formula, symmetry, measured, theory, result
iron pyroborate, "P-1, triclinic", "a = 3.239, b = 6.168, c = 9.387 Å (single crystal, single-crystal X-ray diffraction, on the paper's own axes)", r²SCAN0, "cell parameter a 3.244 Å; unit-cell parameter b 6.103 Å; lattice constant c 9.326 Å; lattice angle α 104.23 deg; lattice angle β 90.63 deg; unit cell angle ∠(a, b) 91.77 deg"
Nb2CAs MAX phase, P63/mmc, "a = 3.31, c = 11.9 Å (MAX phase)", revTPSS, cell parameter a 3.311 Å; lattice constant c 11.934 Å
lithium gadolinium fluoride, "I41/a, tetragonal", -, vdW-DF3-opt2, cell parameter a 5.218 Å; lattice constant c 10.971 Å
hexagonal La2O2S, P-3m1, volume 19.70 Å³/atom (diffraction), DFT-LDA, atomic volume 19 Å³ per atom
europium hexaboride, "Pm-3m, cubic", saturation moment per atom 1 μB (cubic hexaboride), r²SCAN0, magnetization M 1.0 Bohr magnetons per atom
alpha-cobalt orthosilicate, -, "Debye temperature 551 K (300 K, from elastic constants)", r²SCAN0, Debye temperature 567 K
B2 cesium iodide, -, "longitudinal speed of sound 2.225 km/s (CsCl type, 286 K, Hill average of single-crystal elastic constants, ultrasonic pulse), transverse speed of sound 1.276 km/s (CsCl type, 286 K, Hill average from single-crystal constants, ultrasonic pulse), Debye temperature 127 K (CsCl type, 298 K)", RPBE, longitudinal elastic wave velocity 1.69 km/s; shear wave velocity 0.889 km/s; Debye temperature 70.1 K
Li(H2SeO3)(HSeO3), Pc, volume 10.82 Å³/atom (diffraction), rVV10, atomic volume 11 Å³ per atom
bismuth iron molybdate, "C2/c, monoclinic", -, PBE0, cell parameter a 16.941 Å; unit-cell parameter b 11.747 Å; lattice constant c 5.283 Å; lattice angle β 107.36 deg
cadmium orthosilicate, "Fddd, orthorhombic", -, HSE, elastic modulus C33 285 GPa; elastic modulus C44 25.3 GPa; elastic modulus C66 40.3 GPa
beta-iron selenide, "P4/nmm, tetragonal", "Debye temperature 223 K (in the orthorhombic phase below about 90 K, from the low-temperature heat capacity, on a single crystal)", revTPSS, longitudinal elastic wave velocity 2.87 km/s; shear wave velocity 1.84 km/s; Debye temperature 191 K
tetraindium triselenide, "Pnnm, orthorhombic", "longitudinal speed of sound 3.15 km/s (polycrystal, ultrasonic measurement), transverse speed of sound 1.81 km/s (polycrystal, ultrasonic measurement), Debye temperature 198 K (from elastic constants, ultrasonic pulse-echo)", r²SCAN+rVV10, longitudinal elastic wave velocity 3.13 km/s; shear wave velocity 1.75 km/s; Debye temperature 190 K
marcasite FeTe2, Pnnm, -, r²SCAN, magnetization M 0.0 Bohr magnetons per atom
tetragonal CsAuCl3 perovskite, I4/mmm, -, PBE0, computed band gap 2.6 eV
Sn3Zr5, "P63/mcm, hexagonal", -, "PET-MAD (a learned potential that was trained on r²SCAN), at its own relaxed structure and not DFT's", atomic volume 23 Å³ per atom
cubic barium fluoride, "Fm-3m, cubic", "C44 25.68 GPa (single crystal, 298 K)", revPBE+D3, elastic modulus C33 83.8 GPa; elastic modulus C44 21.9 GPa; elastic modulus C66 21.9 GPa